Computed values

Task: estimate the r²SCAN+D3(BJ) result for ZrTiSnSe6 in P3m1 (+1.5% uniaxial strain along [0001]).
Answer: volume 25 Å³ per atom

Q: What does HSE06 hybrid DFT give for MgCuPdZn in F-43m?
A: The calculated band gap is 0.0 eV.

Task: estimate the r²SCAN+rVV10 result for Ag5Pd in P-62m (on the lattice of Ag5In).
Answer: density of states within about 0.2 eV of the Fermi level 0.269 states/eV per atom

Q: What does PET-MAD-S 1.6 (machine-learned potential) give for InAu2ZnGa in P3m1?
A: The bulk modulus is 74 GPa.

Task: estimate the r2SCAN meta-GGA result for Sr6SiO8 in Fm-3m.
Answer: lowest optical phonon at the zone centre (negative if imaginary) 67.52 cm⁻¹, mean electronic relative permittivity 3.372, long-wavelength refractive index (mean over directions) 1.836 and birefringence (extraordinary less ordinary index) 0.000

Task: estimate the PET-MAD-S 1.6+D3(BJ) (machine-learned potential) result for Ir4SeS3F4 in R3m.
Answer: bulk modulus 48 GPa

Task: estimate the r2SCAN meta-GGA result for Li2AgBiI6 in R3.
Answer: volume 35 Å³ per atom

Q: What does DFT (PBEsol) give for SrTiO3 in P21/m (-3% uniaxial strain along [001]) (remark: without LO-TO splitting)?
A: The top optical phonon is 830 cm⁻¹.
Experimentally, unstrained SrTiO3 (cubic perovskite, Pm-3m) has a highest zone-centre phonon of 544 cm⁻¹ (single crystal, 300 K, infrared ellipsometry).